Within HSE06+D3(BJ), trigonal Sn$_{2}$NbS$_{3}$Se$_{3}$ in P3m1, trigonal (P = 2 GPa) is found to have a calculated electronic band gap of 0.00 eV.

Experiment gives ZrPd2In (Heusler, Fm-3m) a band gap of 0 eV (a metal, no gap). ZrPd2In in P63/mmc was studied in hybrid DFT (HSE06), where its calculated electronic band gap equals 0.00 eV.

Within optB86b-vdW, rhombohedral ordered Ga$_{0.2}$Al$_{0.8}$As$_{0.2}$Sb$_{0.8}$ in R3m, rhombohedral (under biaxial strain of -3% in the (0001) plane) is found to have a calculated electronic band gap of 0.00 eV.

Within hybrid DFT (HSE06), Mg3SSeTe in Imm2 is found to have a calculated electronic band gap of 2.79 eV.

Measurements on Sb2SeTe2 (R-3m) at ambient pressure find a band gap of 0.34 eV (296 K, optical transmission). Within PBEsol+D3(BJ)-ATM, tetradymite-type Sb$_{2}$SeTe$_{2}$ (P = 1 GPa) (remark: doubtful: the k-points may have missed a band edge, or a crossing of bands) is found to have a calculated electronic band gap of 0.26 eV.

monoclinic LiTi$_{2}$C in Cm, monoclinic was studied in hybrid DFT (HSE06), where its calculated electronic band gap equals 0.00 eV.

Within r²SCAN0, trigonal ordered Hg$_{0.25}$Zn$_{0.75}$S$_{0.75}$Te$_{0.25}$ in P3m1, trigonal is found to have a calculated electronic band gap of 1.63 eV.

Within hybrid DFT (HSE06), monoclinic ordered Al$_{0.4}$In$_{0.2}$Ga$_{0.4}$As in Cm, monoclinic (under biaxial strain of +1.2% in the (010) plane) is found to have a calculated electronic band gap of 1.31 eV.

Within hybrid DFT (HSE06), orthorhombic ordered Mg$_{0.75}$Hg$_{0.25}$S in Cmmm, orthorhombic (strained +5.4% in shear between [100] and [010]) is found to have a calculated electronic band gap of 1.10 eV.

Within hybrid DFT (HSE06), monoclinic Ag$_{2}$HgSiSe$_{3}$Te in Cm, monoclinic is found to have a calculated electronic band gap of 0.78 eV.

Cu2Sc2STe3 in C2 (+1% biaxial strain in the (100) plane) was studied in hybrid DFT (HSE06), where its calculated electronic band gap equals 0.48 eV.

trigonal ScTlSnBr$_{6}$ in P312, trigonal was studied in DFT (PBEsol), where its calculated electronic band gap equals 2.39 eV.

Within r²SCAN+SOC, rhombohedral ScSb$_{3}$Se$_{2}$Te$_{4}$ in R3m, rhombohedral (remark: doubtful: the gap is so narrow that the bands may be crossed or inverted) is found to have a calculated electronic band gap of 0.03 eV.

Within DFT (LDA), SrCd2Bi2 in C2/m (on the lattice of SrZn2Bi2) is found to have a calculated electronic band gap of 0.00 eV.

tetragonal TiSiO$_{4}$ in I4$_{1}$/amd, tetragonal was studied in DFT (PBEsol), where its calculated electronic band gap equals 2.77 eV.

tetragonal ordered PbS$_{0.4}$Se$_{0.6}$ in I4/mmm, tetragonal was studied in r²SCAN50, where its calculated electronic band gap equals 2.50 eV.

monoclinic Ta$_{3}$TiC$_{2}$ in Pm, monoclinic was studied in hybrid DFT (HSE06), where its calculated electronic band gap equals 0.00 eV.

rhombohedral ordered In$_{0.4}$Al$_{0.6}$N in R-3m, rhombohedral (uniaxially strained by +1% along [11-20]) was studied in hybrid DFT (HSE06), where its calculated electronic band gap equals 3.46 eV.

When unstrained MnB (Pnma) is measured, the band gap is 0 eV (a metal, no gap). Within DFT (LDA), FeB-type MnB in Pnma, orthorhombic (under biaxial strain of +2% in the (100) plane) is found to have a calculated electronic band gap of 0.00 eV.

cubic NaCaCdAs in F-43m, cubic was studied in HSEsol (remark: doubtful: the k-points may have missed a band edge, or a crossing of bands), where its calculated electronic band gap equals 0.24 eV.

Ag3As11 in Cm was studied in DSH, where its calculated electronic band gap equals 0.90 eV.

V2Os3 in I4/mmm was studied in DFT (LDA), where its calculated electronic band gap equals 0.00 eV.

hexagonal Mg$_{2}$PtSn in P6$_{3}$/mmc, hexagonal was studied in hybrid DFT (HSE06), where its calculated electronic band gap equals 0.00 eV.

trigonal CsLuSe$_{2}$ in P-3m1, trigonal was studied in hybrid DFT (HSE06), where its calculated electronic band gap equals 2.80 eV.

CuBC4N4 in P-43m (-2.4% biaxial strain in the (001) plane) was studied in evGW@r²SCAN, where its calculated electronic band gap equals 6.27 eV.

trigonal TiHfAu in P-3m1, trigonal (constrained to the TiNbAu lattice) was studied in hybrid DFT (HSE06), where its calculated electronic band gap equals 0.00 eV.

Within MS2, tetragonal Na$_{2}$SrSnTe$_{4}$ in I-42m, tetragonal is found to have a calculated electronic band gap of 0.83 eV.

tetragonal ordered NaCaAs$_{0.5}$P$_{0.5}$ in P-4m2, tetragonal was studied in DFT (r2SCAN), where its calculated electronic band gap equals 2.03 eV.

Within GW (G₀W₀@PBEsol), trigonal Sc$_{3}$GaAl$_{2}$N$_{6}$ in P3m1, trigonal (constrained to the In$_{3}$GaAl$_{2}$N$_{6}$ lattice) is found to have a calculated electronic band gap of 3.90 eV.

trigonal SnSi$_{5}$C$_{6}$ in P3m1, trigonal was studied in GW (G₀W₀@r²SCAN), where its calculated electronic band gap equals 1.62 eV.

Experimentally, unstrained SnO2 (rutile, P42/mnm) has a band gap of 3.59 eV. Within optB88-vdW, rutile SnO$_{2}$ in P4$_{2}$/mnm, tetragonal ((100)-plane biaxial strain: +2%, cell clamped out of plane) is found to have a calculated electronic band gap of 0.28 eV.

Within hybrid DFT (HSE06), tetragonal ordered AlSb$_{0.5}$As$_{0.5}$ in P4/mmm, tetragonal is found to have a calculated electronic band gap of 0.00 eV.